RuIrO4 (Cmmm), (010) surface, 12.6 Å film by GGA-PBEsol → density of states within about 0.2 eV of the Fermi energy 0.569 states/eV per atom
HfNbWC3 (P3m1) by PET-MAD-S 1.6 (machine-learned potential) → Voigt–Reuss–Hill shear modulus 158.9 GPa, VRH Young's modulus 399.0 GPa, elastic stiffness constant C11 479.7 GPa, elastic stiffness constant C12 167.2 GPa, elastic stiffness constant C13 178.8 GPa, elastic stiffness constant C33 436.4 GPa
In5AlAs3Sb3 (Amm2) by TM (remark: doubtful: it includes the strain energy of another functional's geometry) → formation enthalpy -0.01 eV/atom
Ag2RuBr6 (R-3), free-standing 2D crystal, N = 2 layers by BEEF-vdW → energy of cleavage 0.19 J/m²
TaNbSnTe6 (Cm) by HSE → density of states within about 0.4 eV of the Fermi energy 0.391 states/eV per atom
Ca4IrO6 (R-3c) by GGA-PBEsol → largest atomic spin magnetic moment 0.430 μB; vs observed: ordered moment = 0.42 μB (for Ir, 4 K, neutron powder diffraction)
Ca2HgBr6 (C2/m), free-standing 2D crystal, 1-layer slab by r2SCAN+D3(BJ)-ATM → formation enthalpy -1.85 eV/atom
TiNbAlN (P-6m2) by vdW-DF2 → density of states within about 0.4 eV of the Fermi energy 0.474 states/eV per atom
Zr2Ta2Se7S (Pm), close pair by HSE06+D3(BJ) → density of states within about 0.4 eV of the Fermi energy 0.301 states/eV per atom
V5W4 (I4/mmm), Ti at the vanadium position (Ti_V) (8-fold site), 1/15 substitution by GGA-PBEsol → density of states within about 0.4 eV of the Fermi energy 1.039 states/eV per atom
PbCd4Te5 (I4/m) by r²SCAN → atomic volume 29.4 Å³ per atom
LaBiIn2O6 (Pmn21) by GGA-PBEsol → atomic volume 13.8 Å³ per atom
Rh3NiGa2 (P-3m1) by MACE-MPA-0 (machine-learned potential) → formation enthalpy -0.50 eV/atom
Cu4Ni2InSn (Imma) by HISS → density of states within about 0.4 eV of the Fermi energy 0.281 states/eV per atom
Ag3Al5 (P-4m2) by HSE → density of states within about 0.4 eV of the Fermi energy 0.325 states/eV per atom
La2FeAlO6 (I4/m), Zn at the Fe position (ZnFe), 1/4 substitution by AM05 (remark: not the ground state; doubtful) → calculated largest energy gap near the Fermi level 0.377 eV
Hf2NbWC4(010) slab (C2/m), 7.9 Å thick film by LDA → work function 3.90 eV
ScTiNi(10-10) slab (P-62m), 14.5 Å thick film by LDA → density of states within about 0.2 eV of the Fermi energy 1.033 states/eV per atom
BaAlSiF(100) slab (P4/nmm), 4.2 Å thick film by GGA-PBEsol → specific surface energy 0.79 J/m²
InGaN2, film with its surfaces parallel to the (100) planes, thickness ≈ 8 Å, indexed as {11-20} in the underlying hexagonal cell by vdW-DF3-opt2 → E_vac − E_CBM 5.08 eV
stannite-type CZGS, Si at the Ge position (SiGe), 1/5 substitution by optB88-vdW (remark: doubtful: it includes the strain energy of another functional's geometry) → substitution energy E_sub -0.92 eV
RuS (P4/nmm), sheet, 2 layers by LDA → work function 4.97 eV
Sr3Al3SiGeNbO14 (P3) by GGA-PBEsol (remark: doubtful) → electron band mass 1.66 m₀
AlCo7Si8 (P1), far configuration by r²SCAN → shortest Al–Al distance 4.458 angstrom
Sr2AlO4(001) slab (I4/mmm), 12.4 Å thick film by SG4 → work function 3.92 eV
ceria (cerium dioxide) (Fm-3m), (111) face, 6.2 Å thick film by r²SCAN → E_vac − E_CBM 4.38 eV; vs observed: CeO2 (Fm-3m): electron affinity = 4 eV (from conduction band minimum versus vacuum)
MgHg2Se3(100) slab (Imm2), 10.8 Å thick film by BEEF-vdW → E_vac − E_CBM 4.81 eV
Mn2Cr3AlS8 (R-3m), neutral S interstitial, 28-atom cell by GGA-PBEsol → M_tot per cell 2 μB, largest atomic spin magnetic moment 3.894 μB
Te (tellurium) (P212121), (010) face, 8.5 Å thick film by r²SCAN → VBM depth below vacuum 4.86 eV; vs observed: Te (P3121): ionisation energy = 4.9 eV (photoemission threshold)
AgCu2Al (Pmmn) by GGA-PBEsol (remark: without LO-TO splitting) → highest phonon wavenumber at q = 0 (without LO–TO splitting) 288 cm⁻¹
CaTaGe (P4/nmm), (101) surface, 14.3 Å film by LDA → density of states within about 0.2 eV of the Fermi energy 0.633 states/eV per atom
In6P3AsSb2 (Pm), Si at the P position (SiP) (site 2 of 3), 1/6 substitution by r²SCAN → calculated energy separation between the highest filled and lowest empty states 0.000 eV